Simulation summary

At the DFT-LDA level, a freestanding sheet of VReS4 (uniaxial strain εxx = +4.5%, x ∥ shortest lattice vector) shows a calculated smallest valence-to-conduction band gap at the same k-point of 1.276 eV. At the HSE06@PBE level, Al2SbAs (P-4m2) shows a calculated smallest valence-to-conduction band gap at the same k-point of 1.309 eV. At the DFT (PBE) level, α-quartz SiO2 (P3221) shows a calculated smallest valence-to-conduction band gap at the same k-point of 6.141 eV. In experiments on SiO2 (P42/mnm), the optical gap is 8.75 eV (single crystal, 290 K, optical absorption threshold). At the DFT (PBE) level, Ge2STe (R3m) (+0.5% biaxial strain in the (10-10) plane) shows a calculated smallest valence-to-conduction band gap at the same k-point of 0.598 eV. At the HSE06@PBE level, rutile SnO2 (P42/mnm) (+1% biaxial strain in the (001) plane) shows a calculated smallest valence-to-conduction band gap at the same k-point of 2.254 eV. Experiment gives unstrained SnO2 (rutile, P42/mnm) a band gap of 3.7 eV (0 K). At the HSEsol level, Sc2InN3 (P-3m1) shows a calculated smallest valence-to-conduction band gap at the same k-point of 3.334 eV. According to HSE06@PBE, GeZrO3 (Amm2) has a calculated smallest valence-to-conduction band gap at the same k-point of 4.241 eV. At the GFN1-xTB (tight binding) level, a freestanding sheet of ZrTiS2Se2 (remark: doubtful: the gap is so narrow that the bands may be crossed or inverted) shows a calculated smallest valence-to-conduction band gap at the same k-point of 0.143 eV. At the DFT-LDA level, LuInTa2O8 (P2) shows a calculated smallest valence-to-conduction band gap at the same k-point of 3.783 eV. At the DFT (PBE) level, SrAl2ZrO6 (R32) (at a pressure of 8 GPa) shows a calculated smallest valence-to-conduction band gap at the same k-point of 3.649 eV. According to DFT (PBEsol), HfC (R3m) ((11-20)-plane biaxial strain: +1.2%) has a calculated smallest valence-to-conduction band gap at the same k-point of 0.523 eV. At the WC level, a freestanding sheet of WSSe shows a calculated smallest valence-to-conduction band gap at the same k-point of 1.839 eV. According to DFT (PBEsol), Na3LiZn2S4 (Imm2) (uniaxial [100] strain of +2.4%, laterally clamped) has a calculated smallest valence-to-conduction band gap at the same k-point of 1.542 eV. At the hybrid DFT (HSE06) level, In5PAs4 (I-4m2) shows a calculated smallest valence-to-conduction band gap at the same k-point of 0.532 eV. According to r2SCAN+D3(BJ), Ga2TeSe (R3m) has a calculated smallest valence-to-conduction band gap at the same k-point of 0.924 eV. In experiments on GaTe0.5Se0.5 (alloy, monoclinic, C2/m), the band gap is 1.8 eV (nanostructure, photoluminescence). According to hybrid DFT (HSE06), L21 NbFe2Al has a calculated smallest valence-to-conduction band gap at the same k-point of 1.253 eV. According to r2SCAN0, CuAu-ordered Ga2SbAs (P-4m2) has a calculated smallest valence-to-conduction band gap at the same k-point of 1.246 eV. Measurements on GaAs0.5Sb0.5 (alloy, F-43m) find a band gap of 0.81 eV. According to PW91, K2O (Fm-3m) has a calculated smallest valence-to-conduction band gap at the same k-point of 2.854 eV. According to DFT (PBE), W2SSe3 (P3m1) ((0001) biaxial strain, ε∥ = -3.6%, ε⊥ = 0) has a calculated smallest valence-to-conduction band gap at the same k-point of 1.520 eV. At the DFT (PBEsol) level, ScCu2InO4 (P2/m) (-4.5% uniaxial strain parallel to [100]) shows a calculated smallest valence-to-conduction band gap at the same k-point of 1.319 eV. According to DFT (r2SCAN), Mg4SnSiO8 (F-43m) has a calculated smallest valence-to-conduction band gap at the same k-point of 3.702 eV. At the hybrid DFT (HSE06) level, Sc3In2N5 (I4/mmm) ((001) biaxial strain, ε∥ = +1.5%, ε⊥ = 0) shows a calculated smallest valence-to-conduction band gap at the same k-point of 1.477 eV. At the HSE06@PBE level, Ag2TaNbO6 (R3) ((0001)-plane biaxial strain: -1%) shows a calculated smallest valence-to-conduction band gap at the same k-point of 3.617 eV. At the PBE0@PBE level, LaYO3 (P-3m1) ((0001) biaxial strain, ε∥ = +3%, ε⊥ = 0) shows a calculated smallest valence-to-conduction band gap at the same k-point of 6.441 eV. According to DFT (r2SCAN), 2H-AlP (at a pressure of 1 GPa) has a calculated smallest valence-to-conduction band gap at the same k-point of 2.924 eV. Experimentally, AlP (F-43m) at ambient pressure has a smallest direct gap of 3.6 eV (298 K). According to DFT (PBEsol), a freestanding sheet of Bi2SeTe2 has a calculated smallest valence-to-conduction band gap at the same k-point of 1.174 eV. At the DFT (PBE) level, In2Ga5As7 (P1) ((100)-plane biaxial strain: +1.2%) (remark: doubtful: it relaxed to a cell whose proportions differ from the given one's by over 8%) shows a calculated smallest valence-to-conduction band gap at the same k-point of 0.031 eV. According to GW (G0W0@PBE), ScTaO4 (P-4m2) has a calculated smallest valence-to-conduction band gap at the same k-point of 4.341 eV. According to DFT (PBE), CdZnO2 (Pmc21) (remark: doubtful: the gap is so narrow that the bands may be crossed or inverted) has a calculated smallest valence-to-conduction band gap at the same k-point of 0.076 eV. According to hybrid DFT (HSE06), ScGa2AlN4 (P-42m) (at 8 GPa) has a calculated smallest valence-to-conduction band gap at the same k-point of 4.534 eV. At the DFT (PBEsol) level, Sc2AlInN4 (Imma) (at a pressure of 3 GPa) shows a calculated smallest valence-to-conduction band gap at the same k-point of 0.893 eV. According to DFT (PBE), CdZn2O3 (Imm2) (-0.75% biaxial strain in the (100) plane) (remark: doubtful: the gap is so narrow that the bands may be crossed or inverted) has a calculated smallest valence-to-conduction band gap at the same k-point of 0.143 eV.